DFT results

r2SCAN meta-GGA run on La₂Th₂Pu (space group #166) finished: bulk modulus = 31 GPa
r2SCAN+rVV10 run on AgCu₃S₈ (space group #148) finished: bulk modulus = 86 GPa
r2SCAN meta-GGA run on NiAs-type iron monoantimonide (space group #194) finished: bulk modulus = 72 GPa
r2SCAN+U run on CuFeSc₂O₅ (space group #187) finished: bulk modulus = 172 GPa
r2SCAN meta-GGA run on tetrairon nitride (space group #115) finished: bulk modulus = 156 GPa; vs experiment: Fe4N (Pm-3m): bulk modulus 155 GPa (high-pressure X-ray diffraction at room temperature)
r2SCAN meta-GGA run on Er2Mn3Si (space group R-3m) finished: bulk modulus = 71 GPa
r2SCAN meta-GGA run on WMo (space group #65) finished: bulk modulus = 297 GPa
r2SCAN+rVV10 run on CsGa3Te8Cl12 (space group P1) finished: bulk modulus = 11 GPa